Calculated properties

With hybrid DFT (HSE06), we obtain for Cu2HgSiSeS3 [Pmn21] a theoretical minimum direct energy gap of 1.50 eV and a theoretical band gap in the presence of spin-orbit coupling of 1.50 eV.
Calculations on CsErZnSe3 [Cmcm] with hybrid DFT (HSE06) (remark: 4f levels left out) yield a theoretical minimum direct energy gap of 3.14 eV and a theoretical band gap in the presence of spin-orbit coupling of 3.00 eV. Experiment gives it an optical gap of 2.56 eV (for the face normal to the 10.9 Å axis, at an unstated temperature, by optical absorption, on a single crystal).
With r2SCAN+U, we obtain for scheelite SrWO4 a theoretical minimum direct energy gap of 5.03 eV.
Calculations on Cs2KBi2Br9 [P-3m1] with hybrid DFT (HSE06) yield a theoretical minimum direct energy gap of 3.16 eV.
With hybrid DFT (HSE06), we obtain for HfZrSeS5 [Pm] a theoretical minimum direct energy gap of 1.84 eV and a theoretical band gap in the presence of spin-orbit coupling of 1.62 eV.
Calculations on La2O2Se [P-3m1] with hybrid DFT (HSE06) yield a theoretical minimum direct energy gap of 3.60 eV, a theoretical band gap in the presence of spin-orbit coupling of 3.20 eV, a theoretical density of 6.26 g cm⁻³ and a formation energy with respect to competing phases of -111 meV/atom.
With hybrid DFT (HSE06), we obtain for Ag2CdSiS4 [I-4] a theoretical minimum direct energy gap of 2.71 eV. When Ag2CdSiS4 (Pmn21) is measured, the band gap is 2.56 eV (powder, diffuse reflectance).
Calculations on Tl2S3 [P61] with hybrid DFT (HSE06) yield a theoretical minimum direct energy gap of 1.17 eV and a theoretical band gap in the presence of spin-orbit coupling of 1.17 eV.
With HSE06+D3, we obtain for 4H-SnS2 a theoretical minimum direct energy gap of 2.37 eV, a theoretical density of 4.64 g cm⁻³ and a formation energy with respect to competing phases of -81 meV/atom. Experiment gives SnS2 (CdI2 type, P-3m1) a smallest direct gap of 2.88 eV (single crystal, forbidden direct transitions, optical absorption). Experiment gives SnS2 (P-3m1) a density of 4.5 g/cm³ (288 to 298 K).
Calculations on La2Sn2O7 [P-1] with hybrid DFT (HSE06) yield a theoretical minimum direct energy gap of 3.92 eV. When La2Sn2O7 (pyrochlore, Fd-3m) is measured, the band gap is 4.5 eV.
With HSE06+D3, we obtain for Hg2ZnTe3 [Cc] a theoretical minimum direct energy gap of 0.77 eV, a theoretical band gap in the presence of spin-orbit coupling of 0.48 eV, a theoretical density of 7.51 g cm⁻³ and a formation energy with respect to competing phases of 3 meV/atom.
With hybrid DFT (HSE06), we obtain for NaBa3TaO6 [R-3c] a theoretical minimum direct energy gap of 4.93 eV.
Calculations on Cu3TaTe3S [R3m] with hybrid DFT (HSE06) yield a theoretical minimum direct energy gap of 2.41 eV and a theoretical band gap in the presence of spin-orbit coupling of 1.60 eV.
With hybrid DFT (HSE06), we obtain for Rb3I2Br [Immm] a theoretical minimum direct energy gap of 4.92 eV and a theoretical band gap in the presence of spin-orbit coupling of 4.62 eV.
With hybrid DFT (HSE06), we obtain for NaNdO2 [R-3m] (remark: 4f levels left out) a theoretical minimum direct energy gap of 5.58 eV and a theoretical band gap in the presence of spin-orbit coupling of 5.53 eV.
Calculations on ZnMnSnO4 [P4122] with r2SCAN+U yield a theoretical minimum direct energy gap of 1.68 eV and a theoretical band gap in the presence of spin-orbit coupling of 1.68 eV.
Calculations on Zn5Te4Se [I-4] with hybrid DFT (HSE06) yield a theoretical minimum direct energy gap of 2.29 eV and a theoretical band gap in the presence of spin-orbit coupling of 2.01 eV.
Calculations on Rb4Au6Se3S2 [P31m] with r2SCAN+rVV10 yield a theoretical minimum direct energy gap of 2.30 eV.
With hybrid DFT (HSE06), we obtain for La6WO12 [R-3] a theoretical minimum direct energy gap of 4.75 eV, a theoretical band gap in the presence of spin-orbit coupling of 4.63 eV, a theoretical density of 6.64 g cm⁻³ and a formation energy with respect to competing phases of -7 meV/atom.
Calculations on ScSbS3 [P21/m] with hybrid DFT (HSE06) yield a theoretical minimum direct energy gap of 1.78 eV and a theoretical band gap in the presence of spin-orbit coupling of 1.39 eV.
Calculations on In2GeSe4 [C2/m] with r2SCANh yield a theoretical minimum direct energy gap of 1.18 eV, a theoretical band gap in the presence of spin-orbit coupling of 0.70 eV, a theoretical density of 5.81 g cm⁻³ and a formation energy with respect to competing phases of 92 meV/atom.
Calculations on CaSb4O8 [P-1] with DFT (r2SCAN) yield a theoretical minimum direct energy gap of 2.39 eV.
Calculations on SrSmAlO4 [I4mm] with hybrid DFT (HSE06) (remark: 4f levels left out) yield a theoretical minimum direct energy gap of 5.21 eV.
With HSE06+D3, we obtain for CdZn4S5 [I-4] a theoretical minimum direct energy gap of 3.13 eV, a theoretical band gap in the presence of spin-orbit coupling of 3.10 eV, a theoretical density of 4.40 g cm⁻³ and a formation energy with respect to competing phases of 6 meV/atom. When CdZn4S5 (alloy, F-43m) is measured, the band gap is 3.25 eV (film, 190 nm, optical absorption).